intermetallic TiPt2Ni (No. 123), constrained to the ZrPt2Ni lattice by SevenNet-l3i5 (machine-learned potential) => wavenumber of the lowest-lying optical phonon at the Brillouin zone centre (negative if imaginary) -89.24 1/cm
intermetallic ZrAgAl2 (No. 123) by DFT-HSE06 => E_f -0.41 eV per atom
Ba2Cu2HfSe3S2 (C2/m) by DFT-PBEsol => E_f -1.38 eV per atom
scandium oxysulfide (No. 164), -1.5% biaxial strain parallel to (0001) by DFT-r2SCAN => lattice parameter a 3.488 angstrom, c-axis lattice parameter 6.343 angstrom, calculated density 3.826 g cm⁻³, average nearest-neighbor distance 2.210 angstrom, shortest O nearest-neighbour distance 2.086 angstrom, longest O–X distance (X = first-shell neighbor) 2.189 angstrom
Ba2TlSbO6 (I4/m) by DFT-HSE06 (remark: doubtful: the cell is unstable against strain in DFT) => bulk elastic modulus 135 GPa
delta′-niobium mononitride, under 2.5 GPa by DFT-PBEsol => bulk elastic modulus 354 GPa; vs measured: NbN (hexagonal epsilon, P63/mmc) at ambient pressure: bulk modulus = 373 GPa (ceramic, 300 K, ultrasonic measurements)
intermetallic Cu5Ag (No. 187) by EAM (force field) => bulk elastic modulus 116 GPa
niobium diphosphide (No. 12), -0.5% biaxial strain parallel to (001) by DFT-r2SCAN => wavenumber of the lowest-lying optical phonon at the Brillouin zone centre (negative if imaginary) 175.0 1/cm
cadmium zinc oxide (Cd2Zn3O5) (No. 8), uniaxial [100] strain of +2.4% by DFT-HSE06 => longest Zn–X distance (X = first-shell neighbor) 2.006 angstrom, mean transverse normal strain -0.843 %
MgCd3SeTe3 (No. 25), +2% [010] uniaxial strain, lateral dimensions fixed by PBE0-1/3 => theoretical direct band gap 2.853 eV
SnSi7 (R3m), -2% biaxial strain in the (0001) plane by GFN1-xTB (tight binding) => strain energy 9.255 meV per atom, average of the two in-plane principal stresses (tension taken as positive) -3.114 GPa
intermetallic BaGa6 (No. 123) by optPBE-vdW => theoretical energy band gap 0.00 eV